Calculated properties

When TbPt7Ge2 (space group I4/mmm) is calculated with r²SCAN (remark: 4f levels left out), the calculated band gap is 0.00 eV.
We ran HSE06 on Ca3 Ga2 N4 (space group C2/c, #15) and found that its calculated band gap is 3.23 eV.
When Cu16 In7 O32 V1 (space group C2, #5) is calculated with r²SCAN, the calculated band gap is 0.08 eV.
We ran HSE06 on Al1 Ga2 N3 (space group Cmc21, #36) and found that its calculated band gap is 4.00 eV. Experimentally, Al1 Ga2 N3 (alloy, P63mc) has a band gap of 4.09 eV (film, photoluminescence peak).
When stannite-type Cu2ZnSiTe4 is calculated with DD-r2SCANH with spin-orbit coupling, the calculated band gap is 0.76 eV. As measured, it has a band gap of 1.47 eV (tetragonal).
When Aurivillius-phase barium bismuth tantalate (space group I4/mmm, #139) is calculated with HSE06, the calculated band gap is 3.53 eV.
We ran HSE06 on Ba5Nb4O15 (space group P-3m1) and found that its calculated band gap is 4.14 eV. Experiment gives Ba5Nb4O15 (P-3m1) an optical gap of 3.91 eV (at an unstated temperature, from the onset of diffuse reflectance, on a powder).
We ran GW (G0W0@r2SCAN) on Sr2ScSbO6 (space group P21/c) (start: r²SCAN) and found that its calculated band gap is 6.56 eV.
When Ba3 Bi2 Se6 (space group C2/m, #12) is calculated with HSE06, the calculated band gap is 1.24 eV.
We ran HSE06 on Bi3 O7 Sb1 (space group P-1, #2) and found that its calculated band gap is 3.65 eV. Experimentally, it has a band gap of 2.71 eV (powder, UV-vis diffuse reflectance).
We ran HSE06 on Al2 O5 Sr2 (space group Ima2, #46) and found that its calculated band gap is 4.70 eV.
When Li2 Pb2 S3 (space group P-3m1, #164) is calculated with r2SCAN+rVV10, the calculated band gap is 1.33 eV.
We ran GW (G0W0@r2SCAN) on Cd7 Se4 Sn1 Te12 Zn8 (space group P1, #1) (start: r²SCAN) and found that its calculated band gap is 1.25 eV.
We ran r2SCAN+rVV10 on Ba3Sn2 (space group P43212) and found that its calculated band gap is 0.64 eV.
We ran r²SCAN on Nb4 O9 Sr2 Ta1 (space group P4/mmm, #123) and found that its calculated band gap is 0.00 eV.
We ran DD-r2SCANH with spin-orbit coupling on Ba4 Na1 O12 Sb3 (space group Im-3m, #229) and found that its calculated band gap is 4.74 eV.